DFT results

Q: What does HSE06+D3(BJ) give for a neutral tellurium antisite on the zinc site in ZnTe (zinc telluride) (space group P-3m1, #164) (36-atom supercell)?
A: The calculated largest spacing between adjacent energy levels near the Fermi level is 1.610 eV and the calculated energy gap between occupied and unoccupied states is 1.610 eV.
When undoped ZnTe (F-43m) is measured, the band gap is 2.2 eV (approximate).

Q: What does GGA-PBEsol give for a (10-10) slab of SrHgO2 (space group R-3m, #166) (11.0 Å slab)?
A: The electron work function is 3.81 eV.

Task: estimate the r²SCAN+D3(BJ) result for Ge substituting for Al in SrAl2As2 (space group R-3m) (1 in 14).
Answer: total magnetic moment per cell 1 μ_B and highest spin moment of any atom 0.135 μ_B

Task: estimate the r²SCAN result for a (100) slab of Mg4ZnIn5 (space group P-1, #2) (10.1 Å slab).
Answer: avg. NN distance r_NN 3.016 Å, vertical distance between the film's topmost and bottommost nuclei 9.210 Å and minimum distance between any two atoms 2.969 Å

Q: What does r²SCAN+SOC give for the (100) surface of TaVMo (space group P4/nmm) (6.2 Å film)?
A: The surface energy is 3.07 J m-2.

Q: What does PET-OMat-S (machine-learned potential) give for a neutral tin antisite on the selenium site (next to 2 Mn, 1 Sn and 1 Zn) in MnZnSnSe4 (space group Imma, #74) (28-site supercell, all Δμ = 0 relative to the elemental phases)?
A: The formation energy is 1.29 eV.

Task: estimate the HSEsol result for a (100) slab of Ti5WGe2Si2 (space group Cmmm, #65) (5.3 Å slab).
Answer: density of states N(E) averaged over approximately E_F ± 0.2 eV 0.479 states/eV per atom

Q: What does TASK give for the (11-20) surface of SrCu3 (space group R-3m) (6.2 Å film)?
A: The electron work function is 3.05 eV.

Task: estimate the PET-MAD-S 1.6 (machine-learned potential) result for the (001) surface of IrAsTe (space group P21/c) (12.4 Å film).
Answer: surface energy 0.99 J m-2

Task: estimate the HSE06 result for a (110) slab of NbRhAl2 (space group P4/mmm, #123) (4.1 Å slab).
Answer: electron work function 4.26 eV

Q: What does BEEF-vdW give for the (010) surface of UAg2Tl2Se4 (space group C2/m) (4.2 Å film) (remark: doubtful: it includes the strain energy of another functional's geometry)?
A: The surface energy is 0.40 J m-2.

Task: estimate the LDA result for a neutral nitrogen vacancy defect in Ti3AlCN MAX phase (space group P-3m1, #164) (48-site supercell, all Δμ = 0 relative to the elemental phases) (remark: doubtful: it includes the strain energy of another functional's geometry).
Answer: formation energy 4.96 eV

Q: What does r²SCAN give for Al2Ge2O7 (space group Fd-3m)?
A: The E_f is -2.18 eV per atom.

Q: What does r²SCAN+rVV10 give for germanium replacing phosphorus (site 2 of 2) in BaH2SiP4O14 (space group P-1, #2) (1-in-8 replacement) (remark: doubtful: it includes the strain energy of another functional's geometry)?
A: The substitution energy E_sub is 5.54 eV.

Task: estimate the HSE06 result for tin replacing aluminum (8-fold site) in Y3ScAl4 (space group P4/mmm, #123) (1-in-16 replacement).
Answer: density of states N(E) averaged over approximately E_F ± 0.4 eV 0.407 states/eV per atom

Task: estimate the r²SCAN+D3(BJ) result for a two-dimensional (2D) nanosheet of Mo2Se3Te (space group Pm, #6) (3-layer slab).
Answer: cleaving energy 0.43 J m-2

Task: estimate the HSE12 result for ZnAg (space group Fd-3m, #227).
Answer: average volume per atom 16.3 Å³ per atom
Experiment gives ZnAg (Pm-3m) a volume of 15.72 Å³/atom (diffraction).

Q: What does GGA-PBEsol give for a (100) slab of Ga2BN2P (space group Imm2, #44) (4.8 Å slab)?
A: The VBM depth below vacuum is 5.27 eV.

Task: estimate the LDA result for a sheet of HfZrSn2Se8 (remark: doubtful).
Answer: electron work function 6.11 eV

Task: estimate the BEEF-vdW result for the (001) surface of TaMo (space group Pmmm) (11.4 Å film).
Answer: density of states N(E) averaged over approximately E_F ± 0.2 eV 0.783 states/eV per atom

Q: What does r²SCAN give for K2BaPtO4 (space group I-4m2)?
A: The a is 6.300 Å and the unit cell dimension c is 6.996 Å.

Q: What does GGA-PBEsol give for Al substituting for Sb in Ti7Nb3Ga3Sb3 (space group P-62m) (1 in 6)?
A: The substitution energy E_sub is 0.55 eV.

Q: What does rVV10 give for a two-dimensional (2D) nanosheet of SnZnTe2 (space group P63mc, #186) (2-layer slab) (remark: doubtful)?
A: The VBM depth below vacuum is 5.73 eV.

Task: estimate the vdW-DF3-opt1 result for Ti2Pt2S6TeSe (space group P1).
Answer: E_f -0.90 eV per atom

Task: estimate the HISS result for a film with its surfaces parallel to the (10-10) planes of MgZrAl (slab thickness of about 14 Å, indexed in the ordered cell, Al atoms nearest the surface replaced with Ga) (remark: doubtful: the average over energy may be far from the value at the Fermi level itself, and can even change the other way).
Answer: density of states N(E) averaged over approximately E_F ± 0.2 eV 0.602 states/eV per atom

Q: What does GGA-PBEsol give for Zr2InAl (space group P4/mmm)?
A: The lowest zone-center optical phonon frequency (negative if imaginary) is 101.7 cm^-1.

Task: estimate the GGA-PBEsol result for rock-salt hafnium monoboride (space group Fm-3m, #225).
Answer: density of states N(E) averaged over approximately E_F ± 0.4 eV 0.583 states/eV per atom

Q: What does GGA-PBEsol give for a (110) slab of Ta2Nb2CrN5 (space group I4mm, #107) (6.5 Å slab) (remark: not the ground state; doubtful)?
A: The density of states N(E) averaged over approximately E_F ± 0.2 eV is 0.500 states/eV per atom.

Task: estimate the GGA-PBEsol result for Li2Ba2SbBi (space group P-6m2, #187).
Answer: lowest zone-center optical phonon frequency (negative if imaginary) 57.04 cm^-1

Q: What does r²SCAN give for a neutral vanadium antisite on the tellurium site in Cu3VS2Te2 (space group Cmm2, #35) (32-atom supercell)?
A: The total magnetic moment per cell is 5 μ_B and the highest spin moment of any atom is 3.108 μ_B.

Task: estimate the HSE12s result for a (001) slab of Li4SeO5 (space group C2/c, #15) (3.9 Å slab).
Answer: calculated band gap 5.15 eV

Task: estimate the vdW-DF-cx result for a (001) slab of NbNiSi (space group Pnma, #62) (3.5 Å slab).
Answer: density of states N(E) averaged over approximately E_F ± 0.2 eV 0.787 states/eV per atom